| compound | theory | atomic volume [Å^3/atom] | expt. |
|---|---|---|---|
| β-dimagnesium silicide | DFT (PBE) | 21 | volume = 21.34 Å³/atom (diffraction) |